Computed values

formula  space group  case  experiment  functional  remark  result
Mo3NiPt2Si3  P3m1  -  -  LAK  -  density of states within about 0.2 eV of the Fermi level 0.500 states/eV per atom
Mg2Y3Sn  P-3m1  -  -  HSE12s  -  density of states within about 0.2 eV of the Fermi level 0.513 states/eV per atom
AsBiGaLa  C2221  at 1.5 GPa  -  DFT (r2SCAN)  -  density of states within about 0.2 eV of the Fermi level 0.076 states/eV per atom
Ga2SrZn2  P4/nmm  -  -  DFT (r2SCAN)  -  density of states within about 0.2 eV of the Fermi level 0.321 states/eV per atom
Ba2In4IrPt  Amm2  +2% uniaxial strain along [010]  -  DFT (r2SCAN)  -  density of states within about 0.2 eV of the Fermi level 0.378 states/eV per atom; energy relative to the unstrained cell 2.095 meV/atom; uniaxial stress, positive in tension 1.249 GPa
Fe2TeSeS2  Pm  at 4 GPa  -  WC  -  density of states within about 0.2 eV of the Fermi level 0.182 states/eV per atom
GePdTe4  P2/m  -  -  DFT-LDA  -  density of states within about 0.2 eV of the Fermi level 0.537 states/eV per atom
CoGaV2  Immm  +1.12% shear strain between [001] and [010]  -  optB86b-vdW  -  density of states within about 0.2 eV of the Fermi level 0.928 states/eV per atom; mean Fermi velocity 2.487 10⁵ m/s
ZrGe  Pnma  at 4 GPa  -  DFT (PBEsol)  -  density of states within about 0.2 eV of the Fermi level 0.229 states/eV per atom
Sc4C3P  R-3m  -  -  TM  -  density of states within about 0.2 eV of the Fermi level 0.606 states/eV per atom
CrCuGa2Ir2Zr2  P-4m2  -  -  DFT (r2SCAN)  -  density of states within about 0.2 eV of the Fermi level 0.378 states/eV per atom; spin polarisation near the Fermi level 86.62 %; largest spin moment on one atom 3.311 μB
S3SeTiW  -  free-standing 2D crystal  -  DFT-LDA  -  density of states within about 0.2 eV of the Fermi level 0.572 states/eV per atom
Co6PdPt  P4/mmm  +1.2% uniaxial strain along [110]  -  r2SCAN-L  -  density of states within about 0.2 eV of the Fermi level 1.005 states/eV per atom; spin polarisation near the Fermi level -72.14 %; largest spin moment on one atom 1.850 μB
CuNiS2  P63/mmc  -  -  TASK  -  density of states within about 0.2 eV of the Fermi level 0.616 states/eV per atom
NiPdSn2  P4mm  +3% biaxial strain in the (001) plane  -  v2-sregTM  -  density of states within about 0.2 eV of the Fermi level 0.422 states/eV per atom; mean Fermi velocity 5.613 10⁵ m/s
NaCl-type HgO  -  at 8 GPa  -  HSE12s  -  density of states within about 0.2 eV of the Fermi level 0.206 states/eV per atom; mean Fermi velocity 3.613 10⁵ m/s
Cu6InSn  P-6m2  -0.75% biaxial strain in the (0001) plane  -  DFT (PBEsol)  -  density of states within about 0.2 eV of the Fermi level 0.302 states/eV per atom; energy relative to the unstrained cell 1.146 meV/atom; mean in-plane stress, positive in tension -1.472 GPa
Rh5Sn3  Cmmm  -3.6% biaxial strain in the (001) plane  -  WC  -  density of states within about 0.2 eV of the Fermi level 0.646 states/eV per atom
GaRhZr  P-6m2  -  -  vdW-DF-cx  -  density of states within about 0.2 eV of the Fermi level 0.754 states/eV per atom; mean Fermi velocity 4.420 10⁵ m/s; energy relative to the P-62m structure 94.96 meV/atom
Ag3V  I4/mmm  -  -  hybrid DFT (HSE06)  not the ground state  density of states within about 0.2 eV of the Fermi level 0.341 states/eV per atom; spin polarisation near the Fermi level 9.19 %; largest spin moment on one atom 3.035 μB
CoMo3Pt4  Cmm2  on the lattice of Mo3Ru4Co  -  DFT (PBEsol)  -  density of states within about 0.2 eV of the Fermi level 0.901 states/eV per atom; shear modulus (Hill average) 135.2 GPa; Young's modulus (Hill average) 361.2 GPa; Poisson's ratio (Hill average) 0.336; longitudinal speed of sound in a polycrystal 5.668 km/s; transverse speed of sound in a polycrystal 2.819 km/s
γ′-Co4N  -  -2% uniaxial strain along [001]  Co4N (Pm-3m): ordered moment 1.75 μB (film, for Co, 17 K, polarised neutron reflectivity at 0.5 T)  AM05+SOC  -  density of states within about 0.2 eV of the Fermi level 1.349 states/eV per atom; largest spin moment on one atom 1.889 μB; largest orbital moment on one atom, in size 0.144 μB
Ga2TiZn  P4/mmm  -  -  LDA (VWN)  -  density of states within about 0.2 eV of the Fermi level 0.285 states/eV per atom; mean Fermi velocity 6.666 10⁵ m/s
AlC2PbSc4  P-6m2  -  -  r2SCAN-L  -  density of states within about 0.2 eV of the Fermi level 0.303 states/eV per atom